Simulation summary

Calculations on Hg6TaTe4F9 (P3m1, #156) with HSE06 hybrid DFT yield a calculated band gap of 2.82 eV. Calculations on RbAu (Fm-3m, #225) with r2SCAN meta-GGA yield a density of 5.57 g/cm³, an energy above competing phases of 82 meV/atom and a cohesive energy of 2.33 eV/atom. As measured, RbAu (CsCl type, Pm-3m) has a density of 6.78 g/cm³. Calculations on CaGa2Br5Cl (Pnma, #62) with r2SCAN+rVV10 yield a density of 3.89 g/cm³, an energy above competing phases of 11 meV/atom and a cohesive energy of 3.29 eV/atom. With r2SCAN+rVV10, we obtain for CsVF6 (R-3m, #166) a density of 3.67 g/cm³, an energy above competing phases of 8 meV/atom and a cohesive energy of 4.52 eV/atom. Calculations on NaZnMoO4(OH) (Pnma, #62) with r2SCAN+rVV10 yield a volume of 12.1 Å³/atom. As measured, it has a volume of 12.46 Å³/atom (diffraction). With r2SCAN meta-GGA, we obtain for cubic ZrV2O7 (Pa-3, #205) a net moment of 0.00 μB/atom. With r2SCAN meta-GGA, we obtain for Li3NbO4 (P63mc) a volume of 11.1 Å³/atom. As measured, Li3NbO4 (C2/m) has a volume of 9.39 Å³/atom (20 K, diffraction). With r2SCAN+rVV10, we obtain for SbAsO4 (P2_1/m, #11) a net moment of 0.00 μB/atom.